| compound | symmetry | system | functional | remark | volume [Å³ per atom] | expt. |
|---|---|---|---|---|---|---|
| ordered GaAs₀.₇₅Sb₀.₂₅ | R3m, rhombohedral | -1.6% (0001) biaxial strain | GFN1-xTB (tight binding) | - | 24.7 | - |
| hexagonal cadmium(II) selenide | - | at p = 2 GPa | LDA | - | 26.4 | CdSe (P63mc) at ambient pressure: volume = 28.05 Å³/atom (diffraction) |
| zinc gold silicide Zn₃Au₃Si₂ | Pmmm, orthorhombic | at p = 8 GPa | CHGNet 0.3.0 (machine-learned potential) | doubtful: it relaxed to a cell whose proportions differ from the given one's by over 8% | 15.5 | - |
| ilmenite-type MgGeO3 | R-3 | at 1.5 GPa | PBEsol | - | 9.7 | MgGeO3 (R-3) at ambient pressure: volume = 9.67 Å³/atom (diffraction) |